rutile FeF2, ε_biax = +2% in the (001) plane by DFT (r2SCAN) => average volume per atom 12.2 A^3/atom [measured: unstrained FeF2 (P42/mnm): volume = 12.17 Å³/atom (diffraction)]
NbFeO2S2 (Pm), under an applied pressure of 8 GPa by DFT-PBEsol => a-axis lattice constant 5.004 Å, lattice parameter b 3.114 Å, cell length c 4.973 Å, ρ 5.248 g cm⁻³, mean nearest-neighbor separation 1.967 Å, Fe-site bond length averaged over the 6 nearest neighbours 2.069 Å
Tl7EuRb2 (Cmcm) by PBE+U => magnetic moment per atom 0.71 μ_B/atom
ordered SrGa1.5Al2.5 (P2) by DFT (LDA) => electronic density of states near the Fermi level (within about 0.2 eV) 0.237 states/eV per atom
Ca3Ag3AsP2 (P3) by DFT-PBEsol => average volume per atom 19.6 A^3/atom
Be2CsBO3F2 (R32) by DFT-PBEsol => lowest q = 0 optical phonon frequency ν_opt (minus sign if imaginary) 68.20 cm⁻¹, direction-averaged optical dielectric constant 2.341, isotropically averaged refractive index n(λ → ∞) 1.530, optical anisotropy Δn (n_e − n_o) -0.067 [measured: size of the birefringence = 0.064 (at 400 nm)]
VHfSi2 (Pmmm) by PET-MAD-S 1.6 (machine-learned potential) (remark: without LO-TO splitting) => highest-frequency Γ mode without LO–TO splitting 396 cm⁻¹
RuPdSi2 (P21/m) by PET-OMat-S (machine-learned potential) => bulk modulus B 169 GPa
AlFe (Pm-3m) by MEAM (force field) => average volume per atom 12.4 A^3/atom [measured: volume = 12.32 Å³/atom (diffraction)]
anatase-type SnO2 by DFT (r2SCAN) => average electron effective mass 0.24 m0 [measured: SnO2 (P42/mnm): electron mass = 0.3 m_e (density-of-states)]
InCuSSe (Pmm2), uniaxial strain ∥ [100]: -2.25% by DFT (r2SCAN) => lowest q = 0 optical phonon frequency ν_opt (minus sign if imaginary) 55.56 cm⁻¹
HfY2GeO7 (Cm) by hybrid DFT (HSE06) => calculated band gap 6.06 eV